SnSi₆C₇ in R3m / PET-OMat-S (machine-learned potential) / volume 11.3 Å³/atom
PdNi₃Si₄ in Pm, biaxial ε∥ = -3%, (001) plane / DFT-PBEsol / density of states within about 0.2 eV of the Fermi level 0.310 states/eV per atom / energy relative to the unstrained cell 23.07 meV/atom / mean in-plane stress, positive in tension -9.832 GPa
In₂PO₅ in P-1 / DFT-PBE (remark: doubtful) / hole mass (harmonic mean over directions) 2.117 m_e
Sr₄HgCdGe₂ in R-3m, biaxial ε∥ = -2%, (11-20) plane / DFT-PBEsol / volume 27.9 Å³/atom
PbHgS₂ in R-3m, under 8 GPa pressure / PET-OMAD-S (machine-learned potential) / volume 20.6 Å³/atom
alpha-tungsten carbide, +3% biaxial strain in (0001), no Poisson relaxation / DFT-PBE / calculated band gap 0.00 eV [experiment: unstrained WC (P-6m2): band gap 0 eV (a metal, no gap)]
strontium bromide (SrBr₂) in P4₂/mnm / vdW-DF-C09 (remark: without LO-TO splitting) / highest zone-center phonon 168 cm-1
TiSi₂C₃ in P3m1, under uniaxial strain of +1% in the [0001] direction / DFT-PBE / hole mass (harmonic mean over directions) 0.773 m_e / energy relative to the unstrained cell 1.258 meV/atom / uniaxial stress, positive in tension 3.620 GPa
Ga3AsSb2 in P3m1 / DFT-PBEsol / density of states within about 0.2 eV of the Fermi level 0.035 states/eV per atom
bcc elemental silver / PET-OMat-S (machine-learned potential) / volume 17.9 Å³/atom [experiment: Ag (Fm-3m): volume 16.87 Å³/atom (diffraction)]
YAuO₂ in P6₃/mmc, biaxial ε∥ = +3%, (0001) plane / DFT-PBE / energy relative to the unstrained cell 14.50 meV/atom / mean in-plane stress, positive in tension 4.600 GPa
FeCoPdCu in Pmmm, +1.5% biaxial strain in the (001) plane / DFT-PBE / density of states within about 0.2 eV of the Fermi level 0.824 states/eV per atom / mean Fermi velocity 2.943 10⁵ m/s / spin polarisation near the Fermi level -61.46 % / largest spin moment on one atom 2.958 μB